According to Stillinger-Weber (force field), Hg3ZnTe4 [Amm2] has a lowest zone-centre optic mode frequency (negative when imaginary) of 39.62 cm⁻¹.
At the MACE-MPA-0 (machine-learned potential) level, SrBi2O6 [P-31m, #162] (at 6 GPa) shows a cell volume per atom of 15.5 A^3/atom. In experiments on SrBi2O6 (P-31m) at ambient pressure, the volume is 15.77 Å³/atom (diffraction).
According to hybrid DFT (HSE06), Sc2O3 [C2/m, #12] has a calculated minimum direct band gap of 5.739 eV. In experiments on Sc2O3 (Ia-3), the band gap is 6.3 eV.
At the rev-vdW-DF2 level, Mg2ZnN2 [I4/mmm] (at 8 GPa) shows a calculated minimum direct band gap of 0.364 eV.
According to PBEsol+DMFT, TaVSi2Sb2 [P4mm, #99] has a largest persistent d-electron local moment in the paramagnet of 0.150 μ_B, a largest instantaneous d-electron local moment of 1.828 μ_B and a quasiparticle mass enhancement 1/Z of 1.138.
At the DFT (r2SCAN) level, Ti4Fe [I4/m, #87] (+1.6% biaxial strain in the (001) plane, other dimensions held) shows a density of electronic states g(E) within roughly 0.2 eV on either side of the Fermi level of 1.234 states/eV per atom, an E_strain of 7.545 meV/atom and an avg. in-plane stress (+ = tension) of 4.693 GPa.
At the DFT (r2SCAN) level, fergusonite LaNbO4 (+2% biaxial strain in the (010) plane, other dimensions held) shows a mean distance to the closest neighbouring atom of 1.984 Å, a shortest O–neighbor distance in the first coordination shell of 1.858 Å and a maximum first-shell O–neighbour separation r_max of 1.904 Å.
At the DFT (r2SCAN) level, PtPdCo2 [Cmmm, #65] shows a lattice parameter along the a axis of 5.326 Å, a lattice constant b of 7.469 Å, a unit cell dimension c of 2.663 Å, a mass per unit volume of 13.15 g/cc, a mean distance to the closest neighbouring atom of 2.652 Å and an average distance from Co to its 12 nearest neighbors of 2.655 Å.